Simulation summary

compound	space group	functional	result	lab value
hafnium nitride iodide (HfNI)	P4/nmm	DD-r²SCANH with spin-orbit coupling	E_g^dir − E_g (DD-r2SCANH) 0.46 eV	-
AgCl2Rb	R-3m	r²SCAN+rVV10	energy above the convex hull of competing phases 154 meV per atom	-
baddeleyite-type scandium oxyfluoride	-	HSE06+D3	cell volume per atom 11 A^3/atom	volume 11.46 Å³/atom (diffraction)
⅔ CH3 + ⅓ F on Si(111) at −3% strain	-	LDA	surface grafting energy -0.164 eV per site	-